Computed values

CoWP (Pnma), +3.6% shear strain between [001] and [100] by PET-OMAD-S (machine-learned potential) → elastic strain energy 5.754 meV per atom, shearing stress 4.495 GPa
monoclinic Ge₂Si₄C (Cm) by GFN1-xTB (tight binding) → density of electronic states g(E) within roughly 0.4 eV on either side of the Fermi level 0.102 states/eV per atom
β-WB (Cmcm), under uniaxial strain of +1.5% in the [001] direction, other dimensions fixed by rev-vdW-DF2 → density of electronic states g(E) within roughly 0.2 eV on either side of the Fermi level 0.400 states/eV per atom, ⟨vF⟩ 6.619 10⁵ m/s
hexagonal ordered CdS₀.₅Te₀.₅ (P6₃mc) by DFT-PBEsol → minimum optical phonon frequency ω_min at the Γ point (imaginary modes negative) 20.89 1/cm
monoclinic WNb₃O₈ (P2/m) by DFT-PBE → unit cell dimension a 4.983 Å, b-axis length 2.849 Å, unit-cell parameter c 9.978 Å, volumetric mass density 6.923 g/cm3, ⟨dNN⟩ 2.010 Å, conventional unit cell angle β 90.25 degrees
tetragonal AlTlF₄ (P4/mmm) by PET-OMAD-S (machine-learned potential) → atomic volume 14.1 Å^3/atom [observed: volume 14.36 Å³/atom (diffraction)]
cubic BiPb₂ScO₆ (Fm3̄m) by DFT-PBE → E_f -1.55 eV/atom
tetragonal FeTiLa₂O₆ (P4/mmm) by DFT-PBEsol → volumetric mass density 6.963 g/cm3, ⟨dNN⟩ 2.056 Å, unit cell dimension a 3.869 Å, unit-cell parameter c 7.608 Å, Fe-site bond length averaged over the 6 nearest neighbours 1.919 Å
monoclinic HfSiO₄ (C2) by DFT-PBEsol → electron band mass 0.65 mₑ
monoclinic Ga₅AlN₆ (Cm) by DFT-PBE (remark: doubtful: it includes the strain energy of another functional's geometry) → E_f -0.60 eV/atom
monoclinic Ni₂Pt₃Fe (P2/m), +1.6% biaxial (001) strain at constant perpendicular cell length by DFT-PBEsol → net spin moment 0.88 μB per atom
moganite (SiO2) (C2/c), +2% uniaxial strain along [001] by Vashishta (force field) → atomic volume 13.0 Å^3/atom [observed: unstrained SiO2 (C2/c): volume 12.67 Å³/atom (298 K, diffraction)]
MoSeTe (P-3m1), +3% biaxial strain in the (0001) plane by PET-OMAD-S+D3(BJ) (machine-learned potential) → elastic strain energy 21.27 meV per atom, ⟨σ∥⟩ (tension positive) 5.526 GPa
B1 RbCl by GW (G0W0 from LDA) → computed direct gap Eg,dir 7.711 eV [observed: band gap 8.2 eV (NaCl type)]
cubic Pb (Fd3̄m), at a pressure of 1.5 GPa by PET-OMAD-S (machine-learned potential) → polycrystalline longitudinal sound velocity 2.289 km s⁻¹, transverse elastic wave velocity in the polycrystal 0.900 km s⁻¹, ΘD (elastic) 89.22 K [observed: Pb (Fm-3m) at ambient pressure: longitudinal speed of sound 2.25 km/s, transverse speed of sound 700 m/s (rolled), Debye temperature 85 K (calorimetric, fit at T near theta/2)]
monoclinic Sn₂CuAg₅ (Pm), -1.2% axial strain in the [001] direction by DFT-PBE → unit cell dimension a 5.174 Å, b-axis length 4.828 Å, unit-cell parameter c 5.957 Å, volumetric mass density 9.378 g/cm3, ⟨dNN⟩ 2.905 Å, minimum first-shell coordination distance d_min of Ag 2.870 Å
Sn3CGe2 (I-4m2) by PET-OMat-S (machine-learned potential) → E_f 0.45 eV/atom
trigonal Zn₂MgS₂Se (P3m1), biaxial ε∥ = -3%, (0001) plane by DFT-PBE → minimum optical phonon frequency ω_min at the Γ point (imaginary modes negative) 52.82 1/cm, average ε∞ 5.621, orientationally averaged refractive index in the long-wavelength limit 2.371
orthorhombic WTaO₄ (Cmmm) by revPBE → density of electronic states g(E) within roughly 0.2 eV on either side of the Fermi level 0.513 states/eV per atom
hexagonal PtCoSSe (P6̄m2) by DFT-PBE (remark: not the ground state) → volumetric mass density 9.482 g/cm3, ⟨dNN⟩ 2.498 Å, unit cell dimension a 3.676 Å, unit-cell parameter c 21.85 Å, Pt-site bond length averaged over the 8 nearest neighbours 2.668 Å
monoclinic ordered GaAs₀.₆Sb₀.₄ (C2) by DFT-PBE → unit cell dimension a 13.24 Å, b-axis length 5.940 Å, unit-cell parameter c 9.368 Å, volumetric mass density 5.192 g/cm3, ⟨dNN⟩ 2.534 Å, conventional unit cell angle β 134.8 degrees
2H-AlN, biaxial ε∥ = +0.8%, (112̄0) plane by PET-OMat-S (machine-learned potential) → atomic volume 10.8 Å^3/atom [observed: unstrained AlN (P63mc): volume 10.43 Å³/atom (diffraction)]
HfTiO4 (P21/m), +1.2% biaxial strain in the (010) plane by DFT-PBE → elastic strain energy 2.263 meV per atom, ⟨σ∥⟩ (tension positive) 2.808 GPa
hexagonal AlGaIn₂S₆ (P6̄m2) by HSE06@PBE → computed energy band gap 1.02 eV